We ran MACE-MPA-0 (machine-learned potential) on Co11Pd3 in P3m1 and found that its elastic modulus C44 is 72.39 GPa, its polycrystalline Poisson's ratio ν (Hill average) is 0.300, its polycrystalline longitudinal sound velocity is 5.697 km/s, its polycrystalline transverse sound velocity is 3.045 km/s and its elastic Debye temperature θD is 441.9 K.

When GaB4P5 in Cm (+2.4% biaxial strain in the (001) plane) is calculated with GGA-PBEsol, the largest P–ligand distance in the first coordination shell is 2.059 Å and the εzz (z normal to the (001) plane) is -0.997 %.

We ran BLYP+D3(BJ) on α-Cl2Mg (at 4 GPa) (remark: without LO-TO splitting) and found that its highest-frequency Γ mode without LO–TO splitting is 378 1/cm.

We ran GGA-PBE on HfO4Si in Cmmm, orthorhombic (+3% shear strain between [010] and [100]) and found that its electron effective mass m* is 0.53 m_e.

When MoS3TeW in P3m1, trigonal (-3% biaxial strain in the (0001) plane) is calculated with PBE+D3(BJ), the cell parameter a is 3.137 Å, the c-axis lattice parameter is 12.60 Å, the density ρ is 7.787 g/cm3, the average nearest-neighbor distance is 2.445 Å, the shortest S–neighbor distance in the first coordination shell is 2.388 Å and the largest S–ligand distance in the first coordination shell is 2.398 Å.

We ran GGA-PBEsol on GeSiTaTi in Pmmm, orthorhombic (+2.25% biaxial strain in the (001) plane) and found that its volume per atom is 15.8 Å³ per atom.

When AgCuZn2 in P4/mmm, tetragonal (+4.5% uniaxial strain along [110]) is calculated with MACE-MPA-0 (machine-learned potential), the E_strained − E_unstrained is 4.748 meV per atom and the σ (uniaxial, tension positive) is 2.515 GPa.

We ran r2SCAN+rVV10 on Pb3TiZr2O9 in Cmmm (at 3 GPa) (remark: doubtful) and found that its electron effective mass m* is 0.76 m_e.

When Al6C10Hf3Nb3 in P-3m1, trigonal is calculated with GGA-PBE, the D(E) averaged from about 0.4 eV below to about 0.4 eV above EF is 0.196 states/eV per atom.

When AlCe3 in Pm-3m, cubic is calculated with GGA-PBE, the D(E) averaged from about 0.2 eV below to about 0.2 eV above EF is 3.032 states/eV per atom and the mean Fermi speed is 1.404 10⁵ m/s.

We ran LDA on CoCu2Ti in P4mm, tetragonal (+1% biaxial strain in the (001) plane) and found that its calculated bandgap energy is 0.00 eV.

We ran PBE+D3(BJ) on Al2Te3 in P-3m1, trigonal (-1.2% uniaxial strain along [11-20]) and found that its volume per atom is 26.5 Å³ per atom.

When SiPCl in P1 (+0.8% uniaxial strain along [001]) is calculated with r2SCAN+D3(BJ), the cell parameter a is 5.436 Å, the lattice constant b is 5.425 Å, the c-axis lattice parameter is 6.218 Å, the density ρ is 1.984 g/cm3, the average nearest-neighbor distance is 2.077 Å and the shortest Si–neighbor distance in the first coordination shell is 2.051 Å.

When wurtzite AlSb (-0.75% uniaxial strain along [0001]) is calculated with r²SCAN, the volume per atom is 29.4 Å³ per atom. Measurements on unstrained AlSb (F-43m) find a volume of 28.86 Å³/atom (diffraction).

We ran GGA-PBEsol on CWZr in P3m1, trigonal and found that its volume per atom is 14.1 Å³ per atom.

We ran GGA-PBEsol on In3O6Ti in R3, rhombohedral (+1.2% uniaxial strain along [11-20]) and found that its volume per atom is 12.3 Å³ per atom.

When HfVO4 in R-3m is calculated with r²SCAN, the formation enthalpy is -3.04 eV/atom.

When AgAu2InSn in P3m1, trigonal (+2.4% biaxial strain in the (10-10) plane) is calculated with PBE+SOC, the D(E) averaged from about 0.2 eV below to about 0.2 eV above EF is 0.370 states/eV per atom.

When InS in Fm-3m, cubic is calculated with RPBE (remark: doubtful: it includes the strain energy of another functional's geometry), the total-energy difference E − E_Pnnm is 139.7 meV per atom.

When AsCa4O3Rb in P-6m2, hexagonal is calculated with GGA-PBE, the electron effective mass m* is 0.37 m_e.

We ran GGA-PBE on O3SnSr in Pm-3m, cubic (on the lattice of BaSnO3) and found that its modulus of rigidity (Hill average) is 75.57 GPa, its aggregate Young's modulus Y (VRH) is 183.6 GPa, its elastic modulus C11 is 212.2 GPa, its elastic modulus C12 is 54.71 GPa and its elastic modulus C44 is 73.53 GPa.

We ran GGA-PBEsol on Fe3Co2Mn in P-3m1 (+1% biaxial strain in the (0001) plane) and found that its net spin moment is 2.09 Bohr magnetons per atom.

We ran GGA-PBEsol on AlAsInSb in P3m1, trigonal (+1% uniaxial strain along [11-20], other dimensions held) and found that its E_strained − E_unstrained is 0.739 meV per atom and its σ (uniaxial, tension positive) is 0.841 GPa.

When simple cubic Sb (at 0.5 GPa) is calculated with GGA-PBE, the D(E) averaged from about 0.2 eV below to about 0.2 eV above EF is 0.497 states/eV per atom and the mean Fermi speed is 15.65 10⁵ m/s.